Relaxed structures from a DFT study of interstitial Mo in ZrSiO4 (I41/amd)

They can include metastable forms and reference structures, such as a clean host or a free molecule. Learned potentials proposed many of the starting structures, and made any amorphous part.

A periodic cell (MoO64Si16Zr16, charge +4, atomic moments summing to 1.8 μB), relaxed in r2SCAN with forces of up to 0.22 eV/Å left:
97
Lattice="6.6226 -6.6226 5.988 6.6226 6.6226 5.988 -6.6226 -6.6226 5.988" pbc="T T T"
O 1.258 -1.83 2.597
O -1.197 -1.842 2.681
Si 0.119 -1.817 3.712
Zr 3.373 1.548 3.85
O 3.283 -2.907 4.165
O 3.296 -0.488 4.163
O -0.032 -0.331 4.411
O 0.075 -2.87 4.896
Zr 0.007 -4.999 5.245
Si 3.281 -1.703 5.233
O -4.566 -5.157 5.637
O 2.09 -5.02 5.681
O -2.104 -4.886 5.706
O 4.543 -4.871 5.662
O 2.092 1.59 5.68
O 4.531 1.572 5.693
O 4.503 -1.711 6.296
O 2.065 -1.626 6.296
Zr 6.552 -1.621 6.589
Zr 6.68 4.828 6.644
Si -3.354 -5.071 6.689
Si 3.32 -4.926 6.722
Zr 0.04 -1.723 6.787
Si 3.298 1.579 6.755
O -0.035 -6.213 7.131
O 6.815 -3.715 7.058
O 6.589 2.787 7.128
O 6.443 -6.357 7.154
O 0.021 -3.775 7.193
O 6.661 0.364 7.197
O 3.506 -6.218 7.73
O 3.219 -3.76 7.84
O 3.325 0.385 7.828
O 3.286 2.803 7.816
O -3.279 -6.164 7.861
Zr 3.221 -8.433 8.16
Zr -3.286 -8.305 8.22
Si -0.025 -5.017 8.226
Si 7.898 -3.703 8.211
Zr 3.32 -1.66 8.232
Si 6.616 1.607 8.25
O -1.219 -8.317 8.624
O 1.223 -8.239 8.635
O -1.186 -1.709 8.645
O 1.238 -1.669 8.649
O 5.427 -1.676 8.605
Mo 5.377 -6.384 8.686
O 7.843 -2.082 8.704
O 1.185 -5.085 9.309
O -1.247 -4.95 9.292
O 5.399 1.655 9.326
O 7.837 1.66 9.316
O 7.897 -4.774 9.373
O 5.278 -4.726 9.467
Si -0.011 -8.316 9.688
Si 0.035 -1.698 9.724
Zr 3.294 1.636 9.734
Zr 3.168 -4.827 9.838
Si 6.542 -1.695 9.752
Zr 9.929 1.662 9.754
O 3.239 -9.481 10.147
O 3.573 -7.031 10.07
O 10 -2.922 10.082
O 9.94 -0.481 10.137
O 3.39 -0.421 10.139
O 3.282 -2.827 10.176
O 0.006 -9.531 10.748
O 6.692 -0.443 10.733
O -0.067 -7.086 10.761
O 0.06 -2.945 10.762
O -0.008 -0.499 10.796
O 6.538 -2.867 10.859
Zr -0.026 -11.655 11.211
Si 3.354 -8.244 11.197
Zr -0.022 -5.014 11.236
Si 9.957 -1.727 11.192
Si 3.336 -1.601 11.234
Zr 6.61 -4.909 11.266
O 2.064 -4.966 11.684
O 4.508 -4.976 11.711
O 4.565 -8.302 12.298
O 2.119 -8.135 12.261
O 11.153 -1.774 12.292
O 8.716 -1.739 12.258
O 2.116 -1.616 12.288
O 4.548 -1.624 12.3
Zr 6.615 -1.67 12.721
Si 3.294 -4.957 12.76
O 6.603 -6.232 13.085
O 6.642 -3.78 13.165
O 2.879 -10.364 13.673
O 3.27 -6.179 13.832
O 3.308 -3.747 13.819
Zr 3.442 -8.164 14.203
Si 6.615 -5.032 14.208
O 5.393 -5.05 15.281
O 7.834 -5.04 15.279

A periodic cell (MoO168Si42Zr42, charge +4, atomic moments summing to 1.8 μB), relaxed in r2SCAN:
253
Lattice="-13.2452 0 5.988 -6.6226 -13.2452 0 3.3113 3.3113 14.9701" pbc="T T T"
O -4.556 -8.201 0.386
Si -3.308 -4.976 0.726
O -6.451 -10.305 1.092
O -6.79 -12.942 1.166
O -9.732 -12.787 1.749
O -3.3 -6.172 1.836
O -3.323 -3.774 1.82
Si -5.361 -10.292 2.242
Si -6.606 -4.942 2.239
Zr -3.399 -1.767 2.177
O -7.842 -8.25 2.626
O -1.172 -1.797 2.682
O -5.389 -1.597 2.676
Mo -1.239 0.271 2.693
O -5.417 -8.685 2.761
O -12.066 -11.614 3.321
O -7.824 -4.943 3.309
O -5.378 -4.933 3.303
O -5.352 -11.368 3.407
O -7.966 -11.325 3.487
Zr -9.924 -4.93 3.73
Si -6.627 -1.631 3.738
Si -6.731 -8.281 3.783
Zr -3.309 -4.941 3.78
Zr -10.089 -11.401 3.868
O -3.331 -7.074 4.145
O -3.306 -2.818 4.142
O -3.045 -0.368 4.075
O -9.963 -9.407 4.205
O -9.917 -7.008 4.159
O -9.903 -2.861 4.155
O -0.016 -0.289 4.396
O -6.551 -7.025 4.746
O -13.233 -9.513 4.823
O -13.258 -7.084 4.829
O -6.589 -2.85 4.805
O -6.636 -0.412 4.81
O -6.734 -9.456 4.888
Zr -13.231 -5.012 5.223
Zr -6.617 -4.933 5.222
Si -9.876 -1.641 5.217
Si -3.217 -1.588 5.206
Zr -13.305 -11.589 5.269
Zr -6.629 -11.499 5.298
Si -9.926 -8.18 5.271
O -4.519 -4.949 5.646
O -17.838 -11.768 5.655
O -11.184 -11.562 5.703
O -8.741 -11.56 5.729
O -15.379 -11.524 5.729
O -11.148 -4.964 5.663
O -8.701 -4.961 5.654
O -2.089 -4.947 5.654
O -4.469 -1.533 6.239
O -15.36 -8.325 6.343
O -4.536 -8.322 6.278
O -11.146 -8.229 6.329
O -8.698 -8.209 6.323
O -11.102 -1.634 6.281
O -8.673 -1.637 6.309
O -2.011 -1.618 6.285
Zr -13.163 -1.774 6.619
Si -16.629 -11.706 6.706
Zr -13.206 -8.289 6.727
Si -9.921 -4.97 6.728
Si -3.309 -4.953 6.733
Zr -6.574 -1.644 6.721
Si -9.956 -11.571 6.791
Zr -6.61 -8.248 6.778
O -6.617 -6.168 7.131
O -13.245 -3.796 7.132
O -6.607 -3.729 7.142
O 0.003 0.419 7.098
O -13.251 -10.364 7.174
O -6.605 -10.383 7.176
O -13.26 -6.222 7.172
O -6.64 0.446 7.165
O -16.997 -10.373 7.714
O -9.958 -10.345 7.84
O -9.933 -6.179 7.813
O -3.317 -6.18 7.792
O -9.907 -3.748 7.796
O -3.31 -3.72 7.785
O -3.329 0.446 7.836
O -9.92 0.449 7.876
Si -13.24 -11.585 8.244
Zr -3.305 -8.275 8.229
Zr -16.417 -8.158 8.238
Si -13.245 -4.996 8.232
Si -6.622 -4.952 8.215
Zr -9.861 -1.702 8.221
Zr -3.294 -1.638 8.236
Si 0.007 1.615 8.226
Zr -9.918 -8.262 8.261
O -5.399 -8.271 8.648
O -11.959 -1.799 8.589
O -5.379 -1.644 8.63
O -14.431 -8.292 8.659
O -12.009 -8.289 8.66
O -7.827 -8.277 8.658
O -7.812 -1.654 8.652
O -1.203 -1.667 8.676
O -12.031 -11.595 9.319
O -14.486 -11.545 9.291
O -12.031 -4.96 9.308
O -7.842 -4.963 9.288
O -5.405 -4.963 9.283
O -14.466 -4.949 9.307
O -1.216 1.62 9.291
O 1.226 1.609 9.293
Zr -9.922 -11.581 9.746
Si -13.206 -8.294 9.745
Si -6.61 -8.284 9.735
Zr -9.928 -4.981 9.73
Zr -3.325 -4.961 9.714
Si -13.099 -1.784 9.706
Si -6.59 -1.651 9.721
Si 0.009 -1.669 9.763
Zr -16.472 -11.688 9.871
O -16.487 -9.513 10.104
O -3.327 -7.056 10.146
O -3.311 -2.866 10.142
O -9.92 -9.494 10.17
O -9.93 -7.06 10.161
O -9.926 -2.897 10.158
O -9.939 -0.479 10.174
O -3.294 -0.431 10.153
O -13.235 -9.51 10.808
O -6.615 -9.507 10.799
O -13.244 -7.064 10.797
O -6.618 -7.064 10.802
O -6.598 -2.868 10.79
O -6.618 -0.425 10.787
O 0.009 -0.447 10.821
O -13.166 -2.847 10.879
Si -16.547 -8.309 11.212
Si -9.932 -8.277 11.241
Si -3.332 -8.276 11.214
Zr -13.231 -5.004 11.241
Zr -6.64 -4.963 11.205
Si -3.303 -1.652 11.221
Zr 0.01 1.65 11.22
Zr -6.577 1.651 11.248
Si -9.93 -1.7 11.251
O -8.726 -4.966 11.644
O -4.556 -4.962 11.619
O -2.107 -4.949 11.638
O 2.098 1.641 11.634
O -17.759 -11.615 11.685
O -15.323 -11.63 11.685
O -11.163 -4.978 11.654
O -4.511 1.666 11.655
O -2.072 1.674 11.655
O -15.336 -8.283 12.286
O -11.157 -8.274 12.306
O -8.716 -8.275 12.315
O -4.542 -8.287 12.304
O -8.714 -1.676 12.313
O -2.088 -1.655 12.303
O -11.175 -1.632 12.293
O -4.524 -1.634 12.292
Zr -13.244 -8.292 12.732
Zr -6.638 -8.27 12.712
Si -9.94 -4.969 12.724
Si -3.34 -4.961 12.678
Zr -6.612 -1.657 12.712
Zr 0.006 -1.663 12.726
Si -3.29 1.677 12.724
Zr -13.217 -1.72 12.829
Si -9.922 1.638 12.769
O -13.24 -10.377 13.146
O -13.256 -6.2 13.143
O -6.673 -6.182 13.135
O -6.643 -3.739 13.131
O -6.602 0.432 13.145
O 0.004 0.435 13.145
O -6.583 -10.355 13.167
O -13.251 -3.773 13.176
O -16.546 -10.373 13.807
O -9.926 -10.357 13.805
O -9.937 -6.183 13.804
O -3.341 -6.169 13.763
O -9.959 -3.745 13.791
O -3.359 -3.732 13.759
O -9.922 0.418 13.824
O -3.299 0.454 13.792
Zr -9.948 -8.266 14.228
Zr -3.353 -8.299 14.2
Si -13.259 -5.002 14.239
Si -6.686 -4.958 14.193
Zr -9.906 -1.666 14.245
Zr -3.308 -1.61 14.194
Si -6.622 1.649 14.218
Si 0.021 1.654 14.211
O -14.471 -8.275 14.639
O -12.034 -8.271 14.65
O -5.381 -1.656 14.644
O -1.221 -1.665 14.645
O -7.826 -1.649 14.641
O -7.849 -8.288 14.672
O -5.393 -8.137 14.655
O -12.021 -1.674 14.669
O -14.481 -4.985 15.3
O -12.043 -4.99 15.309
O -5.458 -4.97 15.267
O -7.876 -4.944 15.296
O 1.224 1.593 15.309
O -7.838 1.651 15.288
O -5.401 1.66 15.289
O -1.212 1.659 15.289
Zr -3.421 -4.873 15.573
Si -13.258 -8.272 15.715
Si -6.621 -8.182 15.705
Zr -9.966 -4.967 15.718
Si -6.606 -1.637 15.708
Zr -9.925 1.65 15.72
Zr -3.338 1.675 15.698
O -16.569 -9.498 16.136
O -9.934 -2.885 16.145
O -3.291 -0.422 16.128
O -9.963 -9.495 16.154
O -9.956 -7.054 16.157
O -3.267 -2.882 16.164
O -9.919 -0.446 16.154
O -13.258 -9.491 16.787
O -13.268 -7.062 16.803
O -6.701 -7.025 16.834
O -13.244 -2.89 16.813
O -6.607 -2.859 16.779
O -6.612 -0.423 16.784
Si -9.987 -8.275 17.22
Zr -13.268 -4.974 17.231
Zr -6.676 -4.906 17.205
Si -9.926 -1.668 17.219
Zr -6.614 1.665 17.199
O -8.731 -4.96 17.65
O -8.696 1.663 17.627
O -4.516 1.655 17.624
O -11.178 -4.991 17.659
O -15.365 -8.275 18.287
O -11.187 -8.261 18.316
O -11.143 -1.676 18.297
O -8.704 -1.68 18.29
Zr -13.287 -8.279 18.684
Si -9.954 -4.983 18.716
Si -9.923 1.647 18.677
O -6.564 2.892 19.123
O -13.328 -6.206 19.188
O -13.25 -3.758 19.16
O -9.9 0.412 19.745
O -9.939 2.85 19.767
Si -13.288 -4.968 20.238
O -12.016 -1.669 20.637

A periodic cell (MoO168Si42Zr42, charge +2, atomic moments summing to 1.8 μB), relaxed in r2SCAN:
253
Lattice="-13.2452 0 5.988 -6.6226 -13.2452 0 3.3113 3.3113 14.9701" pbc="T T T"
O -4.531 -8.293 0.333
Si -3.311 -4.954 0.743
O -6.754 -10.33 1.12
O -7.002 -12.793 1.229
O -9.931 -12.801 1.82
O -3.307 -6.172 1.818
O -3.321 -3.739 1.821
Si -6.829 -11.472 2.233
Zr -3.355 -1.655 2.249
Si -6.624 -4.952 2.252
O -7.844 -8.282 2.677
O -5.405 -8.293 2.659
O -1.237 -1.719 2.67
O -5.42 -1.642 2.673
O -12.031 -11.591 3.307
O -7.843 -4.96 3.324
O -5.403 -4.966 3.322
O -7.879 -11.463 3.417
Si -6.617 -8.286 3.743
Zr -9.933 -4.979 3.742
Zr -3.313 -4.954 3.747
Si -6.636 -1.656 3.746
Zr -9.976 -11.58 3.759
O -9.954 -9.502 4.166
O -9.938 -7.064 4.168
O -3.318 -7.052 4.165
O -9.957 -2.873 4.167
O -3.319 -2.868 4.166
O -3.298 -0.427 4.165
O -13.229 -9.509 4.808
O -6.568 -9.527 4.799
O -13.247 -7.074 4.81
O -6.622 -7.073 4.82
O -6.612 -2.876 4.816
O -6.635 -0.433 4.817
O -0.022 -0.406 4.781
Zr -13.207 -11.59 5.22
Si -9.937 -8.285 5.24
Zr -13.246 -5.005 5.223
Zr -6.617 -4.971 5.24
Si -9.9 -1.661 5.231
Si -3.295 -1.649 5.238
Zr -6.665 -11.588 5.305
O -15.303 -11.466 5.563
O -11.151 -11.597 5.672
O -8.722 -11.598 5.699
O -11.156 -4.981 5.663
O -8.713 -4.978 5.663
O -4.528 -4.969 5.664
O -2.089 -4.962 5.661
O -17.795 -11.7 5.959
O -15.338 -8.287 6.303
O -11.153 -8.289 6.316
O -8.708 -8.303 6.301
O -4.537 -8.262 6.321
O -8.695 -1.723 6.312
O -2.07 -1.654 6.302
O -11.164 -1.626 6.293
O -4.513 -1.645 6.309
Si -16.352 -11.474 6.748
Zr -13.242 -8.291 6.736
Zr -6.623 -8.27 6.742
Si -9.933 -5.005 6.731
Si -3.308 -4.967 6.736
Zr -13.397 -1.778 6.689
Zr -6.576 -1.666 6.733
Si -9.942 -11.601 6.761
O -13.252 -10.383 7.163
O -6.622 -10.379 7.166
O -13.248 -6.214 7.158
O -6.625 -6.19 7.161
O -13.239 -3.794 7.151
O -6.608 -3.752 7.159
O -6.629 0.434 7.161
O 0.008 0.438 7.165
Mo -11.59 0.101 7.485
O -9.941 -10.379 7.821
O -9.93 -6.216 7.806
O -3.309 -6.185 7.812
O -9.938 -3.794 7.816
O -3.303 -3.747 7.807
O -3.311 0.423 7.821
O -9.556 0.451 7.751
O -16.429 -10.333 7.861
Si -13.217 -11.598 8.24
Zr -9.936 -8.295 8.234
Zr -3.316 -8.269 8.236
Zr -16.551 -8.227 8.239
Si -13.244 -5.005 8.237
Si -6.618 -4.97 8.235
Zr -3.28 -1.664 8.239
Si 0.001 1.652 8.249
Zr -9.78 -1.778 8.281
O -14.468 -8.277 8.662
O -12.028 -8.293 8.657
O -7.842 -8.285 8.653
O -5.402 -8.279 8.664
O -7.759 -1.687 8.666
O -5.352 -1.653 8.661
O -1.198 -1.658 8.655
O -12.013 -1.626 8.677
O -18.632 -11.699 9.01
O -14.42 -11.576 9.345
O -12.004 -11.6 9.309
O -14.465 -4.974 9.305
O -12.022 -4.982 9.304
O -7.841 -4.964 9.304
O -5.4 -4.974 9.308
O -1.22 1.65 9.311
O 1.221 1.657 9.314
Si -13.245 -8.284 9.731
Si -6.626 -8.28 9.729
Zr -9.928 -5.004 9.742
Zr -3.308 -4.961 9.728
Si -13.277 -1.66 9.739
Si -6.551 -1.66 9.749
Si 0.019 -1.656 9.731
Zr -3.304 1.645 9.742
Zr -16.457 -11.545 9.774
O -9.914 -0.432 10.123
O -16.576 -9.49 10.172
O -9.937 -9.509 10.157
O -9.939 -7.071 10.152
O -3.282 -7.056 10.17
O -9.889 -2.884 10.173
O -3.295 -2.877 10.158
O -3.29 -0.44 10.162
O -13.246 -9.501 10.807
O -6.627 -9.498 10.803
O -13.246 -7.062 10.802
O -6.631 -7.061 10.802
O -13.221 -2.872 10.803
O -6.583 -2.876 10.816
O -6.592 -0.433 10.808
O 0.016 -0.437 10.802
Si -16.566 -8.26 11.237
Si -9.948 -8.289 11.224
Si -3.287 -8.277 11.235
Zr -13.243 -4.978 11.227
Zr -6.62 -4.968 11.228
Si -3.298 -1.66 11.233
Si -9.92 -1.64 11.226
Zr -6.591 1.657 11.247
Zr -0.007 1.653 11.229
O -17.782 -11.593 11.593
O -11.15 -4.967 11.645
O -8.712 -4.978 11.649
O -2.087 -4.952 11.645
O -15.348 -11.575 11.657
O -4.529 -4.964 11.651
O -4.527 1.653 11.655
O -2.093 1.658 11.657
O 2.087 1.679 11.655
O -15.342 -8.272 12.3
O -11.165 -8.28 12.296
O -8.729 -8.279 12.297
O -4.526 -8.27 12.296
O -4.519 -1.654 12.305
O -2.082 -1.659 12.306
O -11.151 -1.636 12.28
O -8.703 -1.63 12.298
Si -16.587 -11.584 12.719
Zr -13.251 -8.276 12.718
Zr -6.661 -8.274 12.705
Si -9.932 -4.963 12.721
Si -3.306 -4.949 12.713
Zr -13.231 -1.668 12.732
Zr -6.609 -1.658 12.732
Zr 0.001 -1.662 12.723
Si -3.312 1.658 12.729
O -6.649 -10.366 13.146
O -13.245 -6.186 13.145
O -6.625 -6.186 13.146
O -13.237 -3.748 13.145
O -6.628 -3.746 13.147
O -0.034 0.434 13.139
O -13.252 -10.37 13.152
O -6.63 0.438 13.15
O -16.592 -10.364 13.787
O -9.952 -10.366 13.794
O -9.939 -6.181 13.794
O -3.296 -6.179 13.779
O -9.931 -3.737 13.786
O -3.306 -3.741 13.799
O -9.961 0.442 13.785
O -3.32 0.439 13.799
Zr -9.949 -8.273 14.21
Zr -3.416 -8.233 14.178
Si -13.242 -4.968 14.219
Si -6.627 -4.965 14.218
Zr -9.922 -1.652 14.218
Zr -3.308 -1.641 14.221
Si -6.639 1.656 14.223
Si -0.069 1.653 14.205
O -14.473 -8.283 14.637
O -12.031 -8.279 14.641
O -7.869 -8.28 14.64
O -5.452 -8.259 14.607
O -12.011 -1.656 14.64
O -7.839 -1.652 14.647
O -5.399 -1.653 14.649
O -1.219 -1.654 14.645
O -14.46 -4.967 15.292
O -12.024 -4.967 15.293
O -7.843 -4.967 15.293
O -5.404 -4.955 15.289
O 1.139 1.629 15.287
O -7.859 1.655 15.294
O -5.424 1.656 15.3
O -1.268 1.664 15.292
Si -13.253 -8.282 15.701
Si -6.656 -8.275 15.711
Zr -9.934 -4.96 15.711
Zr -3.32 -4.914 15.711
Si -6.62 -1.655 15.72
Zr -9.942 1.658 15.72
Zr -3.34 1.66 15.718
O -9.937 -9.499 16.13
O -9.929 -7.053 16.129
O -9.931 -2.871 16.137
O -3.312 -2.86 16.148
O -9.93 -0.428 16.146
O -3.316 -0.425 16.149
O -16.534 -9.496 16.154
O -13.256 -9.497 16.786
O -13.251 -7.068 16.784
O -6.621 -7.06 16.786
O -13.234 -2.877 16.79
O -6.62 -2.873 16.794
O -6.627 -0.435 16.794
Si -9.929 -8.276 17.188
Zr -13.248 -4.958 17.206
Zr -6.629 -4.961 17.213
Si -9.932 -1.655 17.212
Zr -6.634 1.643 17.209
O -11.162 -4.987 17.643
O -8.718 -4.968 17.63
O -8.713 1.673 17.658
O -4.551 1.657 17.652
O -15.336 -8.286 18.347
O -11.149 -8.284 18.251
O -11.152 -1.668 18.285
O -8.715 -1.658 18.289
Zr -13.207 -8.277 18.645
Si -9.934 -4.979 18.704
Si -9.942 1.67 18.715
O -13.247 -3.762 19.131
O -13.301 -6.216 19.151
O -6.599 2.903 19.17
O -9.975 0.425 19.766
O -9.951 2.878 19.817
Si -13.254 -4.976 20.206
O -12.024 -1.65 20.631

A periodic cell (MoO168Si42Zr42), relaxed in r2SCAN:
253
Lattice="-13.2452 0 5.988 -6.6226 -13.2452 0 3.3113 3.3113 14.9701" pbc="T T T"
O -4.527 -8.28 0.332
Si -3.311 -4.958 0.749
O -6.731 -10.329 1.145
O -7.088 -12.785 1.245
O -9.951 -12.796 1.823
O -3.306 -6.177 1.822
O -3.326 -3.744 1.825
Si -6.798 -11.494 2.249
Si -6.622 -4.959 2.248
Zr -3.329 -1.65 2.24
O -7.845 -8.272 2.678
O -5.406 -8.279 2.663
O -1.249 -1.717 2.693
O -5.411 -1.645 2.668
O -5.446 -11.584 3.193
O -12.035 -11.584 3.31
O -7.842 -4.962 3.319
O -5.402 -4.969 3.32
O -7.898 -11.462 3.408
Si -6.619 -8.273 3.743
Zr -9.933 -4.969 3.741
Zr -3.311 -4.958 3.747
Si -6.626 -1.653 3.744
Zr -9.967 -11.582 3.76
O -9.937 -2.871 4.149
O -9.954 -9.495 4.169
O -9.934 -7.058 4.168
O -3.313 -7.058 4.171
O -3.327 -2.874 4.172
O -3.309 -0.429 4.171
O -13.225 -9.497 4.808
O -6.592 -9.496 4.816
O -13.244 -7.059 4.812
O -6.62 -7.056 4.817
O -6.607 -2.875 4.812
O -6.626 -0.43 4.813
O -0.036 -0.415 4.804
Zr -13.213 -11.584 5.221
Si -9.936 -8.277 5.241
Zr -13.243 -4.975 5.238
Zr -6.62 -4.962 5.241
Si -9.898 -1.658 5.222
Si -3.308 -1.653 5.24
Zr -6.641 -11.581 5.266
O -15.28 -11.463 5.575
O -11.146 -11.586 5.671
O -8.714 -11.593 5.697
O -11.149 -4.976 5.656
O -8.712 -4.967 5.664
O -4.528 -4.973 5.666
O -2.09 -4.967 5.666
O -17.73 -11.579 5.786
O -15.333 -8.276 6.304
O -11.151 -8.278 6.317
O -8.71 -8.289 6.306
O -4.532 -8.271 6.318
O -8.686 -1.717 6.291
O -2.085 -1.657 6.309
O -11.153 -1.634 6.262
O -4.523 -1.648 6.315
Si -16.381 -11.493 6.734
Zr -13.243 -8.281 6.736
Zr -6.62 -8.27 6.738
Si -9.934 -4.984 6.735
Si -3.309 -4.971 6.739
Zr -13.315 -1.699 6.71
Zr -6.605 -1.654 6.743
Si -9.934 -11.594 6.756
O -13.24 -10.369 7.163
O -6.621 -10.37 7.163
O -13.245 -6.204 7.165
O -6.623 -6.187 7.163
O -13.227 -3.78 7.151
O -6.604 -3.75 7.159
O -6.607 0.446 7.159
O 0.001 0.44 7.164
Mo -11.591 0.184 7.481
O -9.474 0.462 7.738
O -9.938 -10.372 7.82
O -16.45 -10.329 7.84
O -9.93 -6.206 7.803
O -3.309 -6.19 7.814
O -9.949 -3.781 7.819
O -3.306 -3.751 7.811
O -3.312 0.43 7.82
Si -13.226 -11.585 8.239
Zr -16.552 -8.251 8.248
Zr -9.932 -8.284 8.237
Zr -3.312 -8.28 8.237
Si -13.242 -4.983 8.235
Si -6.617 -4.966 8.235
Zr -3.295 -1.661 8.235
Si -0.001 1.658 8.239
Zr -9.865 -1.699 8.257
O -14.461 -8.27 8.663
O -12.022 -8.282 8.662
O -7.839 -8.28 8.657
O -5.4 -8.276 8.661
O -7.778 -1.674 8.653
O -5.362 -1.654 8.668
O -1.208 -1.656 8.657
O -12.028 -1.632 8.704
O -12.004 -11.593 9.306
O -14.42 -11.546 9.345
O -14.465 -4.965 9.306
O -12.028 -4.977 9.314
O -7.838 -4.965 9.306
O -5.399 -4.97 9.308
O -1.221 1.657 9.308
O 1.219 1.659 9.304
Zr -16.524 -11.605 9.707
Si -13.242 -8.276 9.733
Si -6.621 -8.278 9.731
Zr -9.932 -4.974 9.73
Zr -3.31 -4.972 9.736
Si -13.28 -1.657 9.747
Si -6.581 -1.656 9.738
Si 0.009 -1.655 9.731
Zr -3.309 1.651 9.741
O -16.571 -9.502 10.161
O -9.932 -9.501 10.159
O -9.933 -7.062 10.154
O -3.292 -7.064 10.17
O -9.914 -2.891 10.179
O -3.298 -2.881 10.159
O -9.884 -0.437 10.163
O -3.294 -0.44 10.162
O -13.234 -9.49 10.812
O -6.622 -9.498 10.8
O -13.247 -7.055 10.805
O -6.621 -7.058 10.803
O -13.239 -2.87 10.821
O -6.597 -2.874 10.811
O -6.603 -0.435 10.808
O 0.005 -0.435 10.801
Zr -13.242 -11.584 11.231
Si -16.561 -8.282 11.23
Si -9.937 -8.279 11.226
Si -3.297 -8.286 11.242
Zr -13.243 -4.968 11.231
Zr -6.622 -4.965 11.23
Si -9.921 -1.657 11.233
Si -3.301 -1.661 11.23
Zr -0.004 1.657 11.226
O -17.786 -11.606 11.619
O -15.345 -11.589 11.647
O -2.09 -4.964 11.65
O 2.086 1.646 11.636
O -11.154 -4.969 11.652
O -8.713 -4.971 11.652
O -4.529 -4.972 11.655
O -4.533 1.653 11.652
O -2.095 1.655 11.655
O -15.339 -8.279 12.3
O -11.157 -8.274 12.298
O -8.719 -8.276 12.298
O -4.525 -8.285 12.304
O -8.707 -1.661 12.311
O -4.521 -1.658 12.302
O -2.084 -1.66 12.305
O -11.152 -1.641 12.292
Si -16.573 -11.592 12.709
Zr -13.248 -8.276 12.721
Zr -6.628 -8.272 12.72
Si -9.934 -4.965 12.722
Si -3.307 -4.975 12.725
Zr -13.239 -1.657 12.731
Zr -6.616 -1.654 12.727
Zr 0.004 -1.654 12.724
Si -3.317 1.655 12.726
O -6.64 -10.369 13.144
O -6.634 -6.177 13.142
O -6.623 -3.742 13.149
O -0.024 0.437 13.141
O -13.251 -10.367 13.15
O -13.247 -6.185 13.15
O -13.242 -3.745 13.154
O -6.629 0.437 13.151
O -16.577 -10.371 13.784
O -9.951 -10.368 13.792
O -9.936 -6.182 13.795
O -3.297 -6.194 13.794
O -9.936 -3.743 13.793
O -3.307 -3.75 13.795
O -9.945 0.438 13.788
O -3.321 0.435 13.796
Zr -9.94 -8.275 14.211
Zr -3.344 -8.3 14.247
Si -13.244 -4.966 14.223
Si -6.626 -4.961 14.219
Zr -9.927 -1.653 14.22
Zr -3.308 -1.651 14.22
Si -6.633 1.657 14.22
Si -0.041 1.656 14.214
O -14.468 -8.28 14.642
O -12.029 -8.274 14.643
O -7.866 -8.279 14.645
O -5.45 -8.233 14.606
O -12.018 -1.654 14.645
O -7.839 -1.655 14.649
O -5.399 -1.655 14.646
O -1.22 -1.654 14.648
O -14.463 -4.968 15.296
O -12.026 -4.968 15.296
O -7.844 -4.962 15.292
O -5.407 -4.953 15.292
O 1.154 1.637 15.3
O -7.852 1.658 15.292
O -5.416 1.658 15.295
O -1.261 1.661 15.284
Si -13.249 -8.277 15.71
Si -6.644 -8.27 15.712
Zr -9.934 -4.963 15.714
Zr -3.315 -4.941 15.706
Si -6.619 -1.654 15.718
Zr -9.94 1.657 15.712
Zr -3.328 1.659 15.718
O -16.547 -9.5 16.147
O -9.936 -9.496 16.132
O -9.93 -7.053 16.133
O -9.934 -2.873 16.139
O -3.311 -2.865 16.143
O -9.929 -0.434 16.142
O -3.313 -0.43 16.145
O -13.249 -9.495 16.785
O -13.252 -7.06 16.787
O -6.629 -7.053 16.788
O -13.241 -2.875 16.79
O -6.618 -2.872 16.793
O -6.622 -0.433 16.787
Si -9.936 -8.275 17.196
Zr -13.248 -4.961 17.215
Zr -6.624 -4.963 17.215
Si -9.932 -1.655 17.213
Zr -6.629 1.655 17.209
O -11.156 -4.972 17.643
O -8.716 -4.959 17.633
O -8.716 1.668 17.646
O -4.538 1.656 17.644
O -15.329 -8.302 18.32
O -11.155 -8.279 18.255
O -11.154 -1.664 18.283
O -8.712 -1.658 18.284
Zr -13.229 -8.271 18.685
Si -9.931 -4.965 18.709
Si -9.947 1.65 18.704
O -13.273 -6.186 19.135
O -13.248 -3.746 19.137
O -6.586 2.896 19.148
O -9.955 0.416 19.758
O -9.989 2.869 19.774
Si -13.248 -4.964 20.209
O -12.026 -1.651 20.634
